Computed values

Crystal  Symmetry  System  Theory  Remark  Result  lab value
AlCuOSe  P4/nmm  -  DFT-r2SCAN  -  density 5.68 g/cm³; formation energy with respect to competing phases 447 meV atom⁻¹; E$_{coh}$ per atom 4.44 eV atom⁻¹; Fermi-level density of states 0.22 per eV per atom  -
Ba$_5$Co$_5$O$_{14}$  P$\bar{3}$m1  (01$\bar{1}$1) surface plane  DFT-r2SCAN  may be polar  specific surface energy 0.9 J/m2  -
HfBi  Cmcm  -  vdW-DF3-opt2  -  net magnetization 0.0 μB/atom  -
Al$_3$CTa$_5$  P6$_3$/mcm  -  DFT-r2SCAN  -  rms group velocity of electrons at the Fermi energy 4.06 10⁵ m/s; plasma frequency along the a axis 2.39 eV; b-axis plasma energy ħω_p 2.39 eV; plasma energy along the c direction 3.68 eV  -
AsSe$_3$Y$_4$  I4/mmm  -  DFT-r2SCAN  -  rms group velocity of electrons at the Fermi energy 7.53 10⁵ m/s; plasma frequency along the a axis 5.59 eV; b-axis plasma energy ħω_p 5.59 eV; plasma energy along the c direction 3.64 eV  -
B$_6$Fe$_5$  Cmmm  -  DFT-r2SCAN  -  density 6.60 g/cm³; formation energy with respect to competing phases 54 meV atom⁻¹; E$_{coh}$ per atom 5.68 eV atom⁻¹; Fermi-level density of states 0.47 per eV per atom  -
Ca2SnO4  Pbam  -  DFT-r2SCAN  -  r2SCAN Boltzmann-transport lattice thermal conductivity κ$_l$ along the best-conducting direction at 300 K 16.93 W/mK  -
ordered ZnSiAs$_{0.5}$P$_{1.5}$  C2  -  r2SCAN+rVV10  -  ΔH$_f$ -0.4 eV atom⁻¹  -
CdHg$_2$Te$_3$  Imm2  temperature: 300, mass of: Hg, mass: 112.4  Boltzmann equation in r2SCAN+rVV10, with Hg's mass set to 112.4  -  average phonon linewidth-to-frequency ratio at 300 K from the r2SCAN Boltzmann transport equation with the mass of one element modified 8.12 %  -
Cu$_2$SeSiTe$_2$  Cmc2$_1$  -  DFT-r2SCAN  -  bulk modulus B 61 GPa  -
HfAg3  P4/mmm  -  r2SCAN+D4  -  principal plasma energy ratio ħω_p,mid/ħω_p,max 1; flat-surface solar absorptance 29 %  -
Ga$_3$NO$_3$  R$\bar{3}$m  -  DFT-PBEsol  -  bulk modulus B 202 GPa  -
GaHfRu  P$\bar{6}$2m  (10$\bar{1}$1) surface plane  DFT-r2SCAN  -  specific surface energy 2.0 J/m2  -
AgScO2  P63/mmc  -  a thermal average over PBEsol's bands (fitted to HSE06's)  -  hole conductivity effective mass (HSE06 bands) 2.201 mₑ  -
Nb3NiSi3  C2/m  -  DFT-r2SCAN  -  ΔH$_f$ -0.7 eV atom⁻¹  -
ordered Mg$_{0.25}$Zn$_{0.75}$Se  I$\bar{4}$2m  -  DFT-r2SCAN  -  shear modulus G 26 GPa; Young's modulus of elasticity 68 GPa  -
SSe$_2$Zn$_3$  Cc  -  phonons at Γ and the response to a field (r2SCAN)  -  low-frequency dielectric constant used as input to AMSET 9.2; ħω_po 34 meV  -
Pb3As2  R-3m  -  DFT-r2SCAN  -  net magnetization 0.0 μB/atom  -
GdIn$_7$Pt$_2$  I4/mmm  -  DFT-r2SCAN  -  average volume per atom 23 A^3/atom  -
In2Si2O7  C2/m  -  Meep, on r2SCAN with the gap of HSE06  -  efficiency of one zone of a flat lens at a wavelength of 633 nm 14.5 %  -
BiCa$_2$O$_4$  Pbam  (011) surface plane  DFT-r2SCAN  -  specific surface energy 0.7 J/m2  -
ordered ScSe$_{0.8}$S$_{0.2}$  R$\bar{3}$m  -  DFT-r2SCAN  -  density 4.80 g/cm³; formation energy with respect to competing phases 45 meV atom⁻¹; E$_{coh}$ per atom 5.18 eV atom⁻¹; Fermi-level density of states 0.63 per eV per atom  -
Ga$_2$O$_7$Si$_2$  C2/m  non-spin-polarized  r2SCAN+U+rVV10  -  average volume per atom 10 A^3/atom  -
NTa$_2$  P$\bar{3}$1m  -  r2SCAN+rVV10  -  principal plasma energy ratio ħω_p,mid/ħω_p,max 0.63; flat-surface solar absorptance 47 %; luminous transmittance in daylight (10 nm film) 20 %; quasi-static Q$_{LSPR}$ (−ε$_1$/ε$_2$) at 633 nm 0.00; reflectivity at 633 nm 52 %; ΔR between polarizations at 633 nm 14 points  -
Li$_2$O$_9$Ti$_4$  P$\bar{3}$c1  -  DFT-r2SCAN  -  electron effective mass 3.66 mₑ  -
gahnite (Al$_2$O$_4$Zn)  -  -  r2SCAN0  -  optical dielectric constant 3.02; frequency of the lowest Γ-point optical mode 201 cm^-1; highest Γ-point phonon frequency including LO–TO splitting 861 cm^-1  -
Ca$_2$O$_8$Zr$_3$  C2/m  -  DFT-r2SCAN  -  electronic contribution to the dielectric constant from r2SCAN 3.73  -
P$_2$S$_6$Sr$_2$  R$\bar{3}$  -  r2SCAN+rVV10  -  density 2.95 g/cm³; formation energy with respect to competing phases 101 meV atom⁻¹; E$_{coh}$ per atom 4.18 eV atom⁻¹  -
Fe3Co4Ge2  P-3m1  -  DFT-r2SCAN  -  net magnetization 1.6 μB/atom  -
CuAu-ordered InGaP2  P-4m2  (112) surface  DFT-r2SCAN  -  specific surface energy 0.8 J/m2  -
O$_9$Sc$_4$V$_2$  P$\bar{3}$c1  (01$\bar{1}$2) surface plane  DFT-r2SCAN  -  specific surface energy 1.3 J/m2  -
Li3AsO4  Pmn21  -  DFT-HSE06  -  ΔH$_f$ -2.0 eV atom⁻¹  formation enthalpy -1702 kJ/mol (298 K, Barin's thermochemical tables)